formula & space group & system & functional & remark & calculated VBM–CBM gap [eV] & expt. \\
\hline
tetragonal ordered NaBeAs$_{0.75}$P$_{0.25}$ & No. 107 & - & r²SCAN+D3(BJ)-ATM & - & 1.81 & - \\
triclinic Nb$_4$Mo intermetallic & No. 2 & - & GGA-PBEsol & - & 0.00 & - \\
cubic Fe$_3$In intermetallic & No. 221 & - & r²SCAN & - & 0.00 & - \\
NaCO3 & R-3c & - & MS2 & - & 0.00 & - \\
trigonal potassium tantalum niobium oxide K$_3$Ta$_2$NbO$_9$ & No. 164 & - & DSH+SOC & - & 4.10 & - \\
CMgMnNi$_{2}$ & #123 & - & PBEsol+DMFT & not the ground state & 0.00 & - \\
hexagonal TiAs (titanium monoarsenide) & No. 187 & biaxially strained by -1% in the (0001) plane & HSE12s & - & 0.00 & unstrained TiAs (P63/mmc): band gap = 0 eV (metallic, no gap) \\
cubic ScRhPdCd intermetallic & No. 216 & - & LDA & - & 0.00 & - \\
A15 elemental iron & No. 223 & biaxially strained by +2.4% in the (001) plane & HSE & - & 0.00 & unstrained Fe (Im-3m): band gap = 0 eV (a metal, no gap) \\
hexagonal sodium tin phosphide NaSnP & No. 186 & - & HSE06+D3(BJ) & - & 1.05 & optical gap = 0.95 eV (from a Tauc plot for an indirect gap, at an unstated temperature, by diffuse reflectance) \\
hexagonal Zr$_2$CSi & No. 194 & - & mBEEF & - & 0.00 & - \\
orthorhombic ruthenium palladium oxide RuPdO$_4$ & No. 65 & - & HSE & - & 0.00 & - \\
ZnNiCu & Imma & on the lattice of MgNiCu & HSE & - & 0.00 & - \\
trigonal lanthanum yttrium copper oxide LaYCu$_2$O$_4$ & No. 164 & - & LDA+U & - & 3.15 & - \\
orthorhombic SrCO$_3$ (strontium carbonate) & No. 40 & - & HSE & - & 6.31 & - \\
Zn4SnSiO8 & I-4 & - & GGA-PBEsol & - & 1.74 & - \\
trigonal hafnium tungsten nitride HfWN & No. 157 & - & r²SCAN+rVV10 & - & 0.00 & - \\
orthorhombic HfPb$_2$GeO$_8$ & No. 47 & - & AM05 & - & 0.00 & - \\
trigonal calcium cadmium copper arsenide Ca$_3$Cd$_2$Cu$_2$As$_4$ & No. 164 & biaxially strained by -2.25% in the (11$\bar{2}$0) plane & HISS & - & 1.02 & - \\
PdCuZn2 & P4/mmm & - & HSE03 & - & 0.00 & - \\
monoclinic Ag$_2$SiS$_3$ & No. 15 & - & HISS & - & 2.53 & - \\
trigonal tantalum cobalt phosphide TaCo$_2$P$_2$ & No. 164 & with the lattice vectors of ZrCo$_2$P$_2$ & HSE & - & 0.00 & - \\
cubic AuPbBi intermetallic & No. 216 & with the lattice vectors of AuSnBi & HSE & - & 0.00 & - \\
rhombohedral ordered Hg$_{0.4}$Zn$_{0.6}$S & No. 160 & uniaxial strain ε = -1% along [11$\bar{2}$0] & PBE0 & - & 2.21 & - \\
orthorhombic ordered Sc$_{0.5}$In$_{0.25}$Ga$_{0.25}$N & No. 65 & +3.6% biaxial strain in (100), no Poisson relaxation & HSE & - & 0.83 & - \\
rhombohedral ordered MgSe$_{0.25}$Te$_{0.75}$ & No. 160 & biaxially strained by -1.6% in the (0001) plane & GW (G₀W₀@r²SCAN) & - & 3.46 & - \\
C49 zirconium disilicide & - & biaxially strained by -3% in the (001) plane & r²SCAN & - & 0.00 & unstrained ZrSi2 (Cmcm): band gap = 0 eV (metallic, no gap) \\
monoclinic indium gallium thallium antimonide InGaTlSb$_3$ & No. 9 & - & HISS & doubtful: the result may have an error that comes from the set-up or the analysis & 0.28 & - \\
orthorhombic barium gold aluminum germanide BaAu$_2$AlGe & No. 22 & - & rev-vdW-DF2 & - & 0.00 & - \\
tetragonal ordered Mg$_{0.25}$Hg$_{0.25}$Zn$_{0.5}$S & No. 121 & - & HSE & - & 2.68 & - \\
Ag2CdGeSe3Te & Cm & - & mBJ & - & 0.69 & - \\
Mg2VN3 & C2/c & on the lattice of Mg2TaN3 & GGA-PBEsol & - & 0.53 & - \\